Computed values

MoWO6 [P4mm], -2.4% biaxial strain in the (001) plane by GGA-PBE (remark: doubtful: the gap is so narrow that the bands may be crossed or inverted) => calculated smallest direct gap 0.133 eV
In2AlN3 [Immm] by optB88-vdW => calculated smallest direct gap 1.109 eV
rhombohedral Al2AsSb [R3m], uniaxially strained by +2% along [11-20] by PBE0 => calculated smallest direct gap 1.584 eV
monoclinic SnGe2SeTe2 [Cm] by HSE06@PBE => calculated smallest direct gap 0.666 eV
WMo3S3Te5 [Cm], +3.6% shear strain between [010] and [001] by HSEsol => calculated smallest direct gap 1.159 eV
monoclinic GaInScN3 [Cm], +1.6% equibiaxial strain in (100), other strain components zero by GGA-PBEsol => calculated smallest direct gap 1.278 eV
tetragonal PZT 50/50 [I4/m] by HSE06 => calculated smallest direct gap 3.600 eV
α-germanium monosulfide, uniaxially strained by -1% along [010] by HSE06@PBE => calculated smallest direct gap 1.750 eV; vs expt.: unstrained GeS (Pnma): smallest direct gap 1.6 eV (single crystal, room-temperature absorption)
3R-molybdenum disulfide, uniaxially strained by +2.4% along [11-20] by HSE06@PBE => calculated smallest direct gap 2.138 eV
glaserite-type K3NaSe2O8 [P-3m1], -1.5% uniaxial strain along [1-100] by GGA-PBEsol => calculated smallest direct gap 3.831 eV
monoclinic GeSi7 [Cm], +2.4% isotropic strain within the (001) plane by GGA-PBEsol (remark: doubtful: the gap is so narrow that the bands may be crossed or inverted) => calculated smallest direct gap 0.730 eV
rhombohedral BiZnK4As [R3m], +0.5% isotropic strain within the (10-10) plane by HSE06@PBE => calculated smallest direct gap 0.963 eV